Calculated properties

Within DFT-PBE, Cs$_3$NaTe (space group Cmc2$_1$) is found to have a mass density of 2.68 g cm⁻³, a signed distance to the hull of all other phases (positive above) of 87 meV atom⁻¹ and an atomisation energy per atom of 1.67 eV atom⁻¹. KBiTe$_2$ (space group R$\bar{3}$m) was studied in hybrid DFT (HSE06), where its computed energy gap equals 1.62 eV. BaFeH$_8$ (space group I$\bar{4}$m2) was studied in hybrid DFT (HSE06), where its cell volume per atom equals 9.2 Å³/atom. Within DFT (r2SCAN), TlCrCl3 (space group C2/c) is found to have a computed energy gap of 1.18 eV. Na$_4$CrSe$_2$Br$_3$ (space group P6$_3$/mmc) was studied in r²SCAN+rVV10, where its computed E$_g$ (direct) equals 1.64 eV. Within DFT (r2SCAN), MnNiSi (space group F-43m) is found to have a mass density of 5.81 g cm⁻³, a signed distance to the hull of all other phases (positive above) of 202 meV atom⁻¹, an atomisation energy per atom of 4.51 eV atom⁻¹ and a total density of states (TDOS) at E$_F$ of 0.44 per eV per atom. Within DFT (r2SCAN), Ga$_2$SiSe$_4$ (space group I222) is found to have a net spin moment of 0.00 μB per atom. Na3BaNbO5 (space group C2/m) was studied in r²SCAN+rVV10, where its mass density equals 4.27 g cm⁻³, its signed distance to the hull of all other phases (positive above) equals 0 meV atom⁻¹ and its atomisation energy per atom equals 5.21 eV atom⁻¹. defect chalcopyrite CdIn2Te4 (space group I-4) was studied in hybrid DFT (HSE06), where its cell volume per atom equals 36.4 Å³/atom. As measured, it has a volume of 34.10 Å³/atom (diffraction). Within hybrid DFT (HSE06), Ag$_2$BaSiS$_4$ (space group I$\bar{4}$2m) is found to have a computed energy gap of 2.01 eV. Experiment gives it a band gap of 2.2 eV (powder, diffuse reflectance). Within HSEsol, TlBaAsO$_4$ (space group Pnma) is found to have a computed E$_g$ (direct) of 5.04 eV, a computed band gap with SOC of 4.61 eV, a mass density of 6.75 g cm⁻³ and a signed distance to the hull of all other phases (positive above) of 13 meV atom⁻¹. Within hybrid DFT (HSE06), Cs2ZnSiS4 (space group Imm2) is found to have a computed E$_g$ (direct) of 4.46 eV. Within DFT (r2SCAN), EuPt$_5$InP$_2$ (space group P4/mmm) is found to have a mass density of 14.48 g cm⁻³, a signed distance to the hull of all other phases (positive above) of 75 meV atom⁻¹, an atomisation energy per atom of 5.20 eV atom⁻¹ and a total density of states (TDOS) at E$_F$ of 0.58 per eV per atom. Within DFT (r2SCAN), Y$_2$Cr$_2$C$_3$ (space group C2/m) is found to have a ΔE$_f$ of -0.35 eV atom⁻¹. MoIBr$_2$ (space group Cmcm) (element: Mo) was studied in PBEsol+U+V, where its average linear-response Hubbard U equals 3.53 eV, its mean linear-response V (metal–ligand) equals 0.14 eV and its d character of the VBM (PBEsol+U+V) equals 13 %. Within DFT (r2SCAN), V$_3$Be (space group Pm$\bar{3}$n) is found to have a shear modulus μ of 74 GPa and a Young's modulus of 193 GPa. Within DFT (r2SCAN), Nb$_3$B$_4$H$_4$ (space group Cmmm) (NSP calculation) is found to have a mass density of 5.36 g cm⁻³, an atomisation energy per atom of 5.29 eV atom⁻¹ and a total density of states (TDOS) at E$_F$ of 0.15 per eV per atom. Cs$_2$(N$_3$)Br (space group P4/mmm) was studied in r²SCAN+rVV10, where its mass density equals 3.87 g cm⁻³, its signed distance to the hull of all other phases (positive above) equals 28 meV atom⁻¹ and its atomisation energy per atom equals 3.74 eV atom⁻¹. chromium orthovanadate (space group I4$_1$md) was studied in r²SCAN+U+rVV10, where its net spin moment equals 0.50 μB per atom. AlPO4 (space group Amm2) was studied in DFT-PBE, where its cell volume per atom equals 21.2 Å³/atom. Experiment gives AlPO4 (P3121) a volume of 12.86 Å³/atom (diffraction). Within DFT (r2SCAN), ScTiRh$_2$Ge$_2$ (space group Pnma) is found to have a mass density of 7.74 g cm⁻³, a signed distance to the hull of all other phases (positive above) of 38 meV atom⁻¹, an atomisation energy per atom of 5.46 eV atom⁻¹ and a total density of states (TDOS) at E$_F$ of 0.42 per eV per atom. Within DFT (r2SCAN), NaPrMn$_2$O$_6$ (space group R32) (remark: 4f moments left out) is found to have a net spin moment of 0.00 μB per atom. Within DFT (r2SCAN), ordered BaCd$_{1.5}$Zn$_{0.5}$ (space group P2$_1$/m) is found to have a net spin moment of 0.00 μB per atom. Within DFT (r2SCAN), 1T-iridium ditelluride (NSP calculation) is found to have a cell volume per atom of 25.1 Å³/atom. Measurements on IrTe2 (C2) find a volume of 23.77 Å³/atom (100 K, diffraction). MgNiRh$_2$B (space group P2/m) was studied in DFT (r2SCAN), where its ΔE$_f$ equals -0.44 eV atom⁻¹. VSiF$_6$ (space group P312) was studied in r²SCAN+U, where its ΔE$_f$ equals -3.27 eV atom⁻¹. NiMn$_2$WO$_6$ (space group R3) (transition: Néel) was studied in r²SCAN+U fit to orders, where its Curie–Weiss temperature Θ$_{CW}$ from exchange parameters fitted to magnetic orderings equals -137 K. Within r²SCAN+rVV10, Cs2KCuF6 (space group Fm-3m) is found to have a shear modulus μ of 22 GPa and a Young's modulus of 58 GPa. NaCd$_2$InTe$_4$ (space group I$\bar{4}$2m) was studied in hybrid DFT (HSE06), where its computed energy gap equals 1.69 eV. Li4PbO4 (space group P-43m) was studied in r²SCANh, where its cell volume per atom equals 10.6 Å³/atom. As measured, Li4PbO4 (Cmcm) has a volume of 10.99 Å³/atom (diffraction). barium ferromolybdate (space group R$\bar{3}$m) was studied in DFT (r2SCAN), where its net spin moment equals 0.40 μB per atom. In the lab, Ba2FeMoO6 (double perovskite, Fm-3m) shows a saturation moment per atom of 0.3 μB (polycrystal, high-field value, low temperature, SQUID magnetometry). Li2Ca4Te5 (space group Imm2) was studied in DFT-PBE, where its net spin moment equals 0.00 μB per atom.